Calculated properties

Within DFT (PBEsol), monoclinic yttrium gallium vanadium oxide (Y2GaVO7) (Cm) (-0.75% uniaxial strain along [010]) is found to have a volume of 14.2 Å³/atom.
Within MACE-MPA-0 (machine-learned potential), trigonal WSiC2 (P3m1) (+1.5% biaxial strain in the (0001) plane) is found to have a volume of 11.7 Å³/atom.
Within rev-vdW-DF2, trigonal ordered In0.25Ga0.75Se0.75S0.25 (P3m1) (at 4.5 GPa) is found to have a volume of 22.6 Å³/atom.
rhombohedral K2MoCl3Br3 (R3m) was studied in PET-OMat-S (machine-learned potential), where its volume equals 31.0 Å³/atom.
In experiments on unstrained CsPbBr3 (Pm-3m), the volume is 40.45 Å³/atom (diffraction). Within PBE+D3(BJ), cubic perovskite cesium lead bromide (-2.4% uniaxial strain along [111]) is found to have a volume of 42.0 Å³/atom.
Within SevenNet-l3i5 (machine-learned potential), tetragonal LiPb2LaTi4O12 (I4/mmm) is found to have a volume of 12.2 Å³/atom.
Within PBE+D3(BJ), monoclinic zinc tin oxide (ZnSn5O6) (Cm) (at 10 GPa) is found to have a volume of 14.4 Å³/atom.
Ge3C (R3m) was studied in DFT-LDA, where its volume equals 16.3 Å³/atom.
tetragonal ordered SrTi0.5Zr0.5O3 (P4/mmm) was studied in MACE-MPA-0 (machine-learned potential), where its volume equals 13.5 Å³/atom.
Within PBE+U, monoclinic chromium cobalt oxide (Cr3CoO6) (Pc) is found to have a volume of 9.9 Å³/atom.
In the lab, unstrained Re3B (Cmcm) shows a volume of 12.21 Å³/atom (diffraction). orthorhombic rhenium boride (Re3B) (Cmcm) (-1% uniaxial strain along [100]) was studied in DFT (PBEsol), where its volume equals 12.2 Å³/atom.
In the lab, In (I4/mmm) shows a volume of 25.49 Å³/atom (diffraction). Within DFT (PBEsol), In (Pm-3m) is found to have a volume of 27.3 Å³/atom.
rhombohedral scandium indium aluminum oxide (ScIn2AlO6) (R3) (at 15 GPa) was studied in DFT (PBEsol), where its volume equals 10.5 Å³/atom.
WMo2C3 (P-6m2) was studied in DFT (PBEsol), where its volume equals 10.2 Å³/atom.
Sr2ZrPbO6 (Amm2) was studied in DFT (PBEsol), where its volume equals 14.7 Å³/atom.
Within DFT (PBE), Cr2HfCN2 (I4/mmm) (remark: not the ground state) is found to have a volume of 10.3 Å³/atom.